DFT results

- AlScMg2 (P4/mmm, no. 123): hybrid DFT (HSE06) frequency of the lowest Γ-point optical mode (negative values denote imaginary frequencies) 188.7 cm⁻¹
- Al3InP2Sb2 (Cmm2, no. 35): DFT (r2SCAN) frequency of the lowest Γ-point optical mode (negative values denote imaginary frequencies) 68.51 cm⁻¹, mean phonon thermal conductivity κ_ph at a temperature of 300 K 20.90 W/(m K), Tr(κ_L)/3 at 300 K with zero isotopic mass variance 21.14 W/(m K)
- AlNaFr2F6 (Fm-3m, no. 225): hybrid DFT (HSE06) frequency of the lowest Γ-point optical mode (negative values denote imaginary frequencies) 63.37 cm⁻¹
- YCa2S3 (P-3m1, no. 164), -3% uniaxial deformation along [0001]: hybrid DFT (HSE06) frequency of the lowest Γ-point optical mode (negative values denote imaginary frequencies) 125.4 cm⁻¹
- Mg3Hg2Te5 (R3m), at 4 GPa: PET-MAD-S 1.6 (machine-learned potential) frequency of the lowest Γ-point optical mode (negative values denote imaginary frequencies) 15.04 cm⁻¹
- AlInSc2N4 (C2/m, no. 12), -1.6% uniaxial deformation along [100]: PET-MAD-S 1.6 (machine-learned potential) frequency of the lowest Γ-point optical mode (negative values denote imaginary frequencies) 175.8 cm⁻¹
- 1T-stannic selenide (P-3m1, no. 164), +2.25% uniaxial deformation along [1-100]: r2SCAN+D3(BJ) frequency of the lowest Γ-point optical mode (negative values denote imaginary frequencies) 121.8 cm⁻¹, mean phonon thermal conductivity κ_ph at a temperature of 300 K 6.232 W/(m K), κ_L perpendicular to c at 300 K 8.554 W/(m K), Tr(κ_L)/3 at 300 K with zero isotopic mass variance 6.337 W/(m K); vs expt.: unstrained SnSe2 (P-3m1): thermal conductivity = 0.9 W/(m K) (single crystal, along c, 300 K, laser flash), thermal conductivity = 6.9 W/(m K) (single crystal, in the basal plane, 300 K, laser flash)
- HgCaF4 (P4/mmm, no. 123): SevenNet-0 (machine-learned potential) frequency of the lowest Γ-point optical mode (negative values denote imaginary frequencies) 33.35 cm⁻¹
- MoSi2-type AlAu2, (001) plane strained biaxially by -0.5%: HSE12 frequency of the lowest Γ-point optical mode (negative values denote imaginary frequencies) 88.34 cm⁻¹
- MnSiAl (P42/mmc, no. 131): DFT-PBEsol frequency of the lowest Γ-point optical mode (negative values denote imaginary frequencies) 126.6 cm⁻¹
- Mg2Zn2SeTe3 (R3m, no. 160), uniaxially strained by +2% along [11-20], zero transverse strain: PET-MAD-S 1.6 (machine-learned potential) frequency of the lowest Γ-point optical mode (negative values denote imaginary frequencies) 29.27 cm⁻¹
- CuLiSe (P-6m2, no. 187): SevenNet-l3i5 (machine-learned potential) frequency of the lowest Γ-point optical mode (negative values denote imaginary frequencies) 52.94 cm⁻¹
- Li2RbSb (R-3m, no. 166): HSE12 frequency of the lowest Γ-point optical mode (negative values denote imaginary frequencies) 41.45 cm⁻¹
- Ge4SF6 (R3, no. 146), at 1.5 gigapascals: rVV10 frequency of the lowest Γ-point optical mode (negative values denote imaginary frequencies) 69.06 cm⁻¹
- NiIrSi2 (Pmn21, no. 31): PET-OMat-S (machine-learned potential) frequency of the lowest Γ-point optical mode (negative values denote imaginary frequencies) 94.27 cm⁻¹
- AlNaCs2F6 (Fm-3m, no. 225): hybrid DFT (HSE06) frequency of the lowest Γ-point optical mode (negative values denote imaginary frequencies) 81.64 cm⁻¹